* Nb2FePtSn2 [I-42d, no. 122], +1.5% isotropic strain within the (100) plane: PET-OMat-S (machine-learned potential) volume per atom 19.6 Å^3/atom
* ZrMn2S6 [P-3m1, no. 164]: r2SCAN+rVV10 volume per atom 19.7 Å^3/atom
* zinc oxide (ZnO) [P3m1, no. 156], +1.2% isotropic strain within the (0001) plane: r2SCAN volume per atom 12.0 Å^3/atom; vs measured: unstrained ZnO (P63mc): volume 11.90 Å³/atom (293 K, diffraction)
* AgLaO2 [R-3m, no. 166]: r2SCAN volume per atom 19.4 Å^3/atom
* Ga3AlPAs3 [Amm2]: PBEsol volume per atom 22.1 Å^3/atom
* HfAlC2 [P4/mmm, no. 123], -2.4% strain applied along the [001] axis: MS0 volume per atom 11.2 Å^3/atom
* KBC [P6_3/mmc, no. 194]: WC volume per atom 11.3 Å^3/atom
* Be3Hg2SSe4 [R3m, no. 160]: PBEsol volume per atom 20.5 Å^3/atom
* PH2F3 [Cmcm, no. 63]: optB88-vdW volume per atom 10.9 Å^3/atom
* InB4N5 [Imm2, no. 44], under an applied pressure of 3 GPa: PBEsol volume per atom 7.2 Å^3/atom
* V2Cu3Ir3 [P-6m2, no. 187]: r2SCAN+SOC volume per atom 13.0 Å^3/atom
* hexagonal diamond Si [P63/mmc], -3% biaxial strain in the (10-10) plane: r2SCAN volume per atom 19.2 Å^3/atom; vs measured: unstrained Si (Fd-3m): volume 20.02 Å³/atom (diffraction)
* AlIn2As3 [P6_322, no. 182]: r2SCAN volume per atom 21.7 Å^3/atom
* Nb6C3N2 [C2/m]: PET-OMAD-S (machine-learned potential) volume per atom 11.7 Å^3/atom
* wurtzite boron phosphide, +0.75% isotropic strain within the (11-20) plane: WC volume per atom 12.0 Å^3/atom; vs measured: unstrained BP (F-43m): volume 11.77 Å³/atom (diffraction)
* AuGaTe2 [I-42d, no. 122]: optB88-vdW volume per atom 31.7 Å^3/atom